Compound, Space group, Case, experiment, Method, Remark, Calculated lowest direct bandgap [eV]
1T-SnSe2, P-3m1, strained +1.8% in shear between [1-100] and [0001], "unstrained SnSe2 (CdI2 type, P-3m1): smallest direct gap 1.97 eV (single crystal, 77 K, allowed direct transitions, optical absorption edge)", GW (G0W0 from PBE), -, 1.711
Ge4SSeTe2, Pm, "-2.4% biaxial strain in the (001) plane, other dimensions held", -, HSE, -, 0.957
half-Heusler TiPtSn, F-43m, +1.5% biaxial strain in the (001) plane, -, r²SCAN, -, 1.576
monoclinic Hf2SiGe3N8, Cm, -, -, BLYP, -, 1.280
trigonal SnSSe, P-3m1, "(0001) biaxial strain, ε = +1.5%", -, PBE+D3(BJ), -, 0.816
Zr2TiSiO8, Cmmm, -, -, GGA-PBEsol, -, 1.574
ScYN2, P3m1, -, -, GW (G0W0 from PBE), -, 2.912
Pb3BrI5, P3m1, -, -, optB88-vdW, -, 2.127
hexagonal ordered Ge1.5Si1.5N4, P-6, "(0001) biaxial strain, ε = +0.75%", -, GGA-PBEsol, -, 2.795
trigonal ordered GaTe0.5Se0.5, P-3m1, "(0001) biaxial strain, ε = +2%", "GaTe0.5Se0.5 (alloy, monoclinic, C2/m): band gap 1.8 eV (nanostructure, photoluminescence)", PBE+D3, doubtful: the gap is so narrow that the bands may be crossed or inverted, 0.068
tetragonal ordered Cd0.2Zn0.8S, I-4m2, -, "Cd0.2Zn0.8S (alloy, F-43m): band gap 3.25 eV (film, 190 nm, optical absorption)", mBJ, -, 3.369
cubic GaN, -, "(001) biaxial strain, ε = +2.4%", "unstrained GaN (cubic, F-43m): band gap 3.3 eV", GGA-PBE, -, 1.500
hexagonal CsCdBr3, -, "uniaxial ε_[0001] = +1%, ε_⊥ = 0", unstrained CsCdBr3 (P63/mmc): optical gap 4.1 eV (experimental value quoted from earlier work), PBE0, -, 4.655
tetragonal Rb3K3Au2O2, P-4m2, -, -, revPBE, -, 0.320
Ba3ZrHf2O9, Cmmm, -, -, HSE, -, 5.140
ordered GeSe0.5Te0.5, -, 2D sheet, -, rev-vdW-DF2, -, 0.691